Simulation summary

Crystal  Space group  Theory  Result  lab value
LiPaI4  C2/m  r²SCAN+rVV10  average volume per atom 37 Å^3/atom  -
LiCuVO4  Imma  r²SCAN+U  largest on-site spin moment (sphere-integrated) 0.71 μB; E(best non-AM order) − E(best AM order) -8.5 meV per magnetic atom  ordered moment = 0.31 μB (orthorhombically distorted inverse spinel, single crystal, for Cu, elastic neutron diffraction)
IrGa3  Cmcm  r²SCAN  interband part of Im ε(ω) at a photon energy of 0.5 eV 28; interband part of Im ε(ω) at a photon energy of 0.75 eV 30; interband part of Im ε(ω) at a photon energy of 1 eV 36; interband part of Im ε(ω) at a photon energy of 1.25 eV 28; interband part of Im ε(ω) at a photon energy of 1.5 eV 22; interband part of Im ε(ω) at a photon energy of 2 eV 19  -
Sc2MgPt4Al  P4/mmm  r²SCAN  unscreened Drude plasma energy 6.21 eV; smallest eigenvalue of the unscreened plasma frequency tensor 2.43 eV; lowest-energy plasmon 12.67 eV; Q_LSP (−ε′/ε″) at 633 nm 0.80; solar absorptance of an opaque sample 31 %; daylight transmission at 10 nm thickness 40 %  -